Calculated properties

Compound, Space group, Theory, Result, experimental value
zinc-blende SiGe, -, r2SCAN, "calculated direct gap Eg,dir 2.131 eV", -
Nb2TaVC4, "I-4m2, no. 119", PET-OMAD-S (machine-learned potential), G_VRH 150.2 GPa; Hill-averaged Young's modulus 384.0 GPa; elastic tensor component C11 584.9 GPa; elastic tensor component C12 142.9 GPa; elastic tensor component C13 137.4 GPa; elastic tensor component C33 588.9 GPa, -
3R-WS2, -, rev-vdW-DF2, a-axis lattice constant 3.174 Å; c lattice constant 18.54 Å; D_calc 7.638 g/cm³; average nearest-neighbor distance 2.417 Å, "a = 3.16, c = 18.45 Å (3R), density = 7.73 g/cm³ (3R)"
TiHf2C2N, "P3m1, no. 156", PBEsol, D(E) averaged from about 0.2 eV below to about 0.2 eV above EF 0.212 states/eV per atom; G_VRH 195.6 GPa; Hill-averaged Young's modulus 468.9 GPa; elastic tensor component C11 515.5 GPa; elastic tensor component C12 129.8 GPa; elastic tensor component C13 133.4 GPa, -
Ni3Cu3Sn2, P-6m2, MACE-MPA-0 (machine-learned potential), elastic tensor component C44 49.66 GPa; isotropic Poisson ratio (VRH) 0.330; longitudinal sound speed in the polycrystalline material 4.609 km/s; transverse acoustic velocity vT in polycrystalline form 2.322 km/s; Debye temperature (elastic) 324.5 K, -
ZrSiC2, "P3m1, no. 156", WC, calculated band gap Eg 0.8 eV, -
rock-salt PbSe, "Fm-3m, no. 225", PET-OMAD-S (machine-learned potential), G_VRH 21.63 GPa; Hill-averaged Young's modulus 56.38 GPa; elastic tensor component C11 123.7 GPa; elastic tensor component C12 9.79 GPa; elastic tensor component C44 9.78 GPa; highest Γ-point phonon frequency of the simulation cell 74.34 cm^-1, "shear modulus = 25.9 GPa (clausthalite), Young's modulus = 65.2 GPa (300 K, ultrasonic pulse-echo), C11 = 117.8 GPa (cubic, single crystal, 298 K), C12 = 19.3 GPa (300 K), C44 = 16.42 GPa (rock salt, 195.8 K)"
CuTi, "P3m1, no. 156", PBEsol, lowest optical-branch frequency at the BZ center (negative for an imaginary mode) 83.79 cm^-1, -